First-principles data

HSE06 run on O4 Sn1 Ti1 [Cmmm] finished: electronic dielectric constant = 4.78, n = 2.19, n_max − n_min = 0.244, normal-incidence reflectivity from ε∞ = 0.139, electronic polarizability αe = 8.99 Å³ per formula unit
HSE06 run on Cr1 F4 Mn1 [P2₁/c] finished: electronic dielectric constant = 2.34, n = 1.53, n_max − n_min = 0.019, normal-incidence reflectivity from ε∞ = 0.044, electronic polarizability αe = 5.78 Å³ per formula unit
HSE06 run on AuCl (gold monochloride) [I4₁/amd] finished: electronic dielectric constant = 4.86, n = 2.20, n_max − n_min = 0.025, normal-incidence reflectivity from ε∞ = 0.141, electronic polarizability αe = 6.52 Å³ per formula unit
HSE06 run on Ga5 La3 Nb1 O14 [C2] finished: electronic dielectric constant = 3.82, n = 1.95, n_max − n_min = 0.064, normal-incidence reflectivity from ε∞ = 0.104, electronic polarizability αe = 35.3 Å³ per formula unit
HSE06 run on Pr2Ta2O7Cl2 [C2/m] finished: electronic dielectric constant = 4.27, n = 2.07, n_max − n_min = 0.061, normal-incidence reflectivity from ε∞ = 0.121, electronic polarizability αe = 24.1 Å³ per formula unit
r2SCAN run on petzite (Ag₃AuTe₂) finished: electronic dielectric constant = 15.6, lattice contribution to the static dielectric constant = 12.8, n = 3.95, n_max − n_min = 0.000, normal-incidence reflectivity from ε∞ = 0.355, electronic polarizability αe = 28.4 Å³ per formula unit
HSE06 run on La1 Li1 O2 [P2₁/c] finished: electronic dielectric constant = 3.90, n = 1.98, n_max − n_min = 0.023, normal-incidence reflectivity from ε∞ = 0.108, electronic polarizability αe = 6.15 Å³ per formula unit
r2SCAN and r2SCAN+rVV10 run on K3 Nb1 Se4 [Pnma] finished: electronic dielectric constant = 4.21, lattice contribution to the static dielectric constant = 4.03, n = 2.05, n_max − n_min = 0.062, normal-incidence reflectivity from ε∞ = 0.119, electronic polarizability αe = 31.5 Å³ per formula unit
r2SCAN+U and HSE06 run on O8 Sr1 V3 [C2/m] finished: electronic dielectric constant = 4.12, n = 2.03, n_max − n_min = 0.194, normal-incidence reflectivity from ε∞ = 0.115, electronic polarizability αe = 20.6 Å³ per formula unit, maximum polar-mode LO frequency ωLO = 1003 1/cm
r2SCAN run on Cu2 F2 Se1 Sr2 Te1 [P4mm] finished: electronic dielectric constant = 5.69, lattice contribution to the static dielectric constant = 6.79, n = 2.39, n_max − n_min = 0.418, normal-incidence reflectivity from ε∞ = 0.168, electronic polarizability αe = 22.6 Å³ per formula unit
HSE06 run on Ba3SbBO3 [P63/mmc] finished: electronic dielectric constant = 4.85, n = 2.20, n_max − n_min = 0.007, normal-incidence reflectivity from ε∞ = 0.141, electronic polarizability αe = 26.2 Å³ per formula unit
r2SCAN and r2SCAN+rVV10 run on Ge1 Sn1 Te2 [Pnma] (remark: has imaginary modes) finished: electronic dielectric constant = 14.9, n = 3.86, n_max − n_min = 0.608, normal-incidence reflectivity from ε∞ = 0.347, electronic polarizability αe = 26.4 Å³ per formula unit, maximum polar-mode LO frequency ωLO = 183 1/cm
r2SCAN and r2SCAN+rVV10 run on In2 Mg2 S4 Se1 [P3̄m1] finished: electronic dielectric constant = 5.53, lattice contribution to the static dielectric constant = 5.35, n = 2.35, n_max − n_min = 0.052, normal-incidence reflectivity from ε∞ = 0.163, electronic polarizability αe = 29.6 Å³ per formula unit
HSE06 run on Ca4 Se3 Te1 [P2/c] finished: electronic dielectric constant = 5.19, n = 2.28, n_max − n_min = 0.003, normal-incidence reflectivity from ε∞ = 0.152, electronic polarizability αe = 30.4 Å³ per formula unit
HSE06 run on zinc-blende boron monoarsenide finished: electronic dielectric constant = 8.93, n = 2.99, n_max − n_min = 0.000, normal-incidence reflectivity from ε∞ = 0.249, electronic polarizability αe = 4.74 Å³ per formula unit; vs experiment: refractive index = 3.04 (at 908 nm, Fabry-Perot interference)
r2SCAN+U and HSE06 run on Mg6ZnVO8 [P4/mmm] finished: electronic dielectric constant = 3.41, lattice contribution to the static dielectric constant = 7.47, n = 1.85, n_max − n_min = 0.013, normal-incidence reflectivity from ε∞ = 0.088, electronic polarizability αe = 16.1 Å³ per formula unit
r2SCAN and HSE06 run on Bi2 Br1 Gd1 O4 [P4/mmm] finished: electronic dielectric constant = 5.19, lattice contribution to the static dielectric constant = 20.1, n = 2.28, n_max − n_min = 0.164, normal-incidence reflectivity from ε∞ = 0.152, electronic polarizability αe = 19.7 Å³ per formula unit
r2SCAN run on Dy2TiO5 [Pnma] finished: electronic dielectric constant = 4.17, lattice contribution to the static dielectric constant = 10.5, n = 2.04, n_max − n_min = 0.038, normal-incidence reflectivity from ε∞ = 0.117, electronic polarizability αe = 13.1 Å³ per formula unit
r2SCAN run on PbTi2O6 [C2/m] finished: electronic dielectric constant = 6.50, lattice contribution to the static dielectric constant = 26.9, n = 2.55, n_max − n_min = 0.195, normal-incidence reflectivity from ε∞ = 0.191, electronic polarizability αe = 16.8 Å³ per formula unit
PBEsol+U run on Ba1 Fe4 O8 Sr1 [P3̄1m] finished: electronic dielectric constant = 4.71, lattice contribution to the static dielectric constant = 19.4, n = 2.17, n_max − n_min = 0.186, normal-incidence reflectivity from ε∞ = 0.136, electronic polarizability αe = 27.0 Å³ per formula unit
HSE06 run on Mo1 O6 Te1 Zn1 [P2₁2₁2] finished: electronic dielectric constant = 4.34, n = 2.08, n_max − n_min = 0.262, normal-incidence reflectivity from ε∞ = 0.123, electronic polarizability αe = 14.6 Å³ per formula unit
HSE06 run on Ag3 F14 Hf2 [P1̄] finished: electronic dielectric constant = 2.71, n = 1.65, n_max − n_min = 0.183, normal-incidence reflectivity from ε∞ = 0.060, electronic polarizability αe = 24.4 Å³ per formula unit
HSE06 run on MnPO₃F·2H₂O [P1̄] finished: electronic dielectric constant = 2.46, n = 1.57, n_max − n_min = 0.062, normal-incidence reflectivity from ε∞ = 0.049, electronic polarizability αe = 8.65 Å³ per formula unit
r2SCAN+U and HSE06 run on O8 V3 Zn2 [P1] finished: electronic dielectric constant = 4.84, lattice contribution to the static dielectric constant = 19.3, n = 2.20, n_max − n_min = 0.386, normal-incidence reflectivity from ε∞ = 0.141, electronic polarizability αe = 18.9 Å³ per formula unit